Benchmark for La3GaOS5 (Pnma)

Band gap
- calculated, DD-r²SCANH with spin-orbit coupling: 2.37 eV
- calculated, DFT-HSE06: 2.01 eV
- calculated, HSEsol: 1.85 eV
- calculated, DFT-r2SCAN: 1.50 eV
- expt.: 2.3 eV (diffuse reflectance)

Volume
- calculated, HSEsol: 21.18 Å³/atom
- calculated, DFT-r2SCAN: 22.01 Å³/atom
- expt.: 21.67 Å³/atom (diffraction)